cubic CrUBa₂O₆ (#225) by HSE06 => maximum local spin moment 2.809 μB
monoclinic CuCl₂ (cupric chloride) (#14) by PBEsol+SOC => maximum local spin moment 0.492 μB, highest atom-resolved orbital moment m_L in absolute value 0.057 μB [expt.: CuCl2 (C2/m): ordered moment = 0.5 μB (for Cu, at 2 K, by neutron diffraction, on a powder)]
rhombohedral AlCuF₆ (#148) by HSE06 => maximum local spin moment 1.274 μB
monoclinic CrSeSO₈ (#8) by PBEsol+SOC => maximum local spin moment 2.073 μB, highest atom-resolved orbital moment m_L in absolute value 0.023 μB
Mn2S3 (R-3c), -1.5% biaxial strain in the (0001) plane, other dimensions held by HSE06 => maximum local spin moment 3.370 μB
orthorhombic CoC₄N₂H₄Br₂ (#65) by HSE06 => maximum local spin moment 0.911 μB
monoclinic VTiZrS₆ (#8) by HSE06+D3(BJ) => maximum local spin moment 1.036 μB
TlNiAlF6 (P312) by PBEsol => maximum local spin moment 1.645 μB
triclinic WFeCl₇ (#1) by LDA => maximum local spin moment 3.337 μB
orthorhombic PdCo₂SiO₄ (#42), biaxial ε_∥ = +1.5%, (001) plane by r2SCAN => maximum local spin moment 2.545 μB, energy relative to the unstrained structure 2.281 meV atom⁻¹, ⟨σ_∥⟩ (tension positive) 2.141 GPa
tetragonal NdOAt (#129) by HSE06+D3(BJ) => maximum local spin moment 2.837 μB
triclinic C₁₂H₁₁Cl₃CoN₆ (#2), at 2 GPa by RS-DDH => maximum local spin moment 2.555 μB